Computed values

CuZnN (space group F$\bar{4}$3m, #216) was studied in GGA-PBEsol, where its lowest Γ-point phonon frequency excluding acoustic modes (imaginary reported as negative) equals -237.1 cm-1.
Measurements on In0.5Ga0.5N (alloy, wurtzite, P63mc) find a band gap of 1.75 eV (film, 295 K, optical absorption). InGaN2 (space group P-4m2) (-1.2% uniaxial strain along [001]) was studied in GLLB-SC, where its calculated smallest direct gap equals 1.131 eV.
ordered Sc$_{0.5}$Al$_{0.5}$N (space group P4/mmm, #123) (-1.5% uniaxial strain parallel to [110]) was studied in GGA-PBEsol, where its electron effective mass m* equals 0.19 m0.
Within rigid-ion Morse (force field), Mg$_2$TiSnO$_6$ (space group R3, #146) is found to have a compression modulus of 156 GPa.
In experiments on NiTe (P63/mmc), the volume is 18.15 Å³/atom (diffraction). Within GGA-PBE, NiAs-type NiTe is found to have a mean atomic volume of 19 Å^3/atom.
Ta$_3$TiC$_2$ (space group P3m1, #156) was studied in GGA-PBEsol, where its enthalpy of formation equals -0.7 eV/atom.
Cd2SeS (space group Cm) was studied in GGA-PBE, where its mean atomic volume equals 28 Å^3/atom.
D022 TaAl$_3$ was studied in GGA-PBEsol, where its orientationally averaged ρλ figure of merit equals 50.06 10⁻¹⁶ Ω m², its in-plane ρ$_0$ × λ (⊥ c) equals 56.68 10⁻¹⁶ Ω m², its ρλ along the c-axis equals 40.58 10⁻¹⁶ Ω m², its isotropic Poisson ratio (VRH) equals 0.188, its aggregate compressional wave velocity V$_P$ equals 6.393 km s⁻¹ and its shear sound speed (polycrystalline) equals 3.964 km s⁻¹.